First-principles data

Crystal; Symmetry; System; Theory; Result; lab value
Na3Li3P2; P3m1; -; DFT-PBE; "ρ 1.620 g/cm3; average distance from each atom to its closest neighbor 2.682 Å; length of lattice vector a 4.673 Å; c-axis length 8.222 Å; average P-site bond length (11 nearest neighbors) 2.890 Å"; -
ReO3-type WO3; -; -; DFT-PBEsol; "ρ 7.009 g/cm3; average distance from each atom to its closest neighbor 1.901 Å; length of lattice vector a 3.801 Å; min. NN distance for W 1.901 Å"; "a = 3.772 Å (powder); WO3 (monoclinic, P21/c): density = 7.2 g/cm³"
BiInO2Te; I4mm; -; DFT-PBE; "ρ 8.128 g/cm3; average distance from each atom to its closest neighbor 2.483 Å; length of lattice vector a 3.898 Å; c-axis length 13.00 Å; average Te-site bond length (21 nearest neighbors) 3.698 Å"; -
CuBSi; P63/mmc; -; DFT-PBEsol; "ρ 4.874 g/cm3; average distance from each atom to its closest neighbor 2.184 Å; length of lattice vector a 3.401 Å; c-axis length 6.968 Å; average Cu-site bond length (12 nearest neighbors) 2.625 Å"; -
CsSnI2Br perovskite; P4/mmm; -; DFT (r2SCAN); "ρ 4.258 g/cm3; average distance from each atom to its closest neighbor 3.272 Å; length of lattice vector a 6.263 Å; c-axis length 5.820 Å; average Sn-site bond length (6 nearest neighbors) 3.058 Å"; -
TiSiO4; Cmmm; -; DFT-PBEsol; "ρ 4.249 g/cm3; average distance from each atom to its closest neighbor 1.826 Å; length of lattice vector a 6.239 Å; cell parameter along the b axis 6.294 Å; c-axis length 2.785 Å; average Ti-site bond length (6 nearest neighbors) 1.939 Å"; -
CuO (copper oxide); P63mc; -; DFT-PBE; "ρ 5.689 g/cm3; average distance from each atom to its closest neighbor 1.933 Å; length of lattice vector a 3.152 Å; c-axis length 5.395 Å; average Cu-site bond length (4 nearest neighbors) 1.964 Å"; CuO (C2/c): density = 6.49 g/cm³
SrLaFe2O6 (strontium lanthanum iron oxide); P4/mmm; spins alternating (001) planes; DFT-PBEsol; "ρ 6.519 g/cm3; average distance from each atom to its closest neighbor 2.055 Å"; -